DFT results

Ti2CoNiSi2 (R3m) by OFR2 → cell volume per atom 14.4 Å^3/atom
KTlBr2 (R-3m) by N12 → E_form -1.26 eV atom⁻¹
BaSbO3 (C2/m), ε_[001] = +0.75%, uniaxial by HSE06 → calculated direct band gap 2.726 eV, E_strained − E_unstrained 0.402 meV/atom, σ_uniaxial (tensile > 0) 1.268 GPa [lab value: unstrained BaSbO3 (breathing-distorted cubic perovskite, Fm-3m): smallest direct gap = 2.54 eV (powder, 300 K, diffuse reflectance spectroscopy)]
ZnSc2O (R-3m) by SevenNet-l3i5 (machine-learned potential) (remark: doubtful: it relaxed to a cell whose proportions differ from the given one's by over 8%) → lowest optical-branch frequency at the BZ center (negative for an imaginary mode) 113.8 cm⁻¹
CuAlTe2 (P42/m) by r²SCAN → cell volume per atom 32.4 Å^3/atom
ScFeC2 (P4/nmm) by mBEEF → magnetic moment 0.39 Bohr magnetons per atom
Zr3Rh (Pm-3n) by PBEsol → cell volume per atom 19.3 Å^3/atom
Rb2Li4Ac2BiSb3 (Cm) by PBEsol → calculated direct band gap 0.778 eV
Ta3Ru3Pd2 (Pmmm), (100) biaxial strain, ε = -2.25% by r²SCAN → density of states within about 0.2 eV of the Fermi energy 0.691 states/eV per atom, E_strained − E_unstrained 19.52 meV/atom, average of the two in-plane principal stresses (tension taken as positive) -9.312 GPa
CdMg2Zn2SeTe4 (Cm) by optPBE-vdW → calculated direct band gap 0.822 eV
NpOs2Si2 (I4/mmm) by optB86b-vdW+SOC → magnetic moment 0.50 Bohr magnetons per atom
Zn2SnPbW2O12 (P-3), fixed Zn2SnGeW2O12 cell by MN15-L → calculated energy band gap 2.23 eV
BaSrTl2I6 (R3) by PBEsol → absorption index k at 193 nm 1.433
Fe3Se4 (Fd-3m) by optPBE-vdW (remark: not the ground state) → calculated energy band gap 0.00 eV [lab value: Fe3Se4 (C2/m): band gap = 0 eV (metallic, no gap)]
hexagonal ZnTiO3, ε_[0001] = -1%, uniaxial by r²SCAN → cell volume per atom 10.3 Å^3/atom
CdCu6In (P-6m2) by PET-OMat-S (machine-learned potential) (remark: without LO-TO splitting) → highest Γ-point phonon frequency 210 cm⁻¹
Ca2Pd6Ga (C2/m) by PET-OMAD-S (machine-learned potential) → cell volume per atom 17.6 Å^3/atom
SrSb4O6Br2 (I4/mmm), (001) biaxial strain, ε = -0.75% by SevenNet-l3i5+D3(BJ) (machine-learned potential) → cell volume per atom 17.5 Å^3/atom
NaCrSe2 (P-3m1) by r²SCAN → highest spin magnetic moment among all atomic sites 3.084 Bohr magnetons, μ_orb of the most magnetic element 0.003 Bohr magnetons [lab value: NaCrSe2 (R-3m): ordered moment = 2.3 μB (for Cr, neutron diffraction)]
V8CrMo3 (C2/m), (100) biaxial strain, ε = +0.5% by SCAN+rVV10 → calculated energy band gap 0.00 eV
HT-TiPtGe (Pnma), ε_biax = -2.25% in the (001) plane, all other strains zero by PBEsol → E_strained − E_unstrained 22.50 meV/atom, average of the two in-plane principal stresses (tension taken as positive) -10.50 GPa
YAlB2O6 (R-3) by r²SCAN → cell volume per atom 9.7 Å^3/atom
C14H30Cl2N4O8 (P1), at 4 gigapascals by HSE06+D3(BJ) → calculated direct band gap 6.351 eV
ordered Cs0.4Na0.2Li0.4Br (P1), P1 ordering by TASK → calculated energy band gap 7.57 eV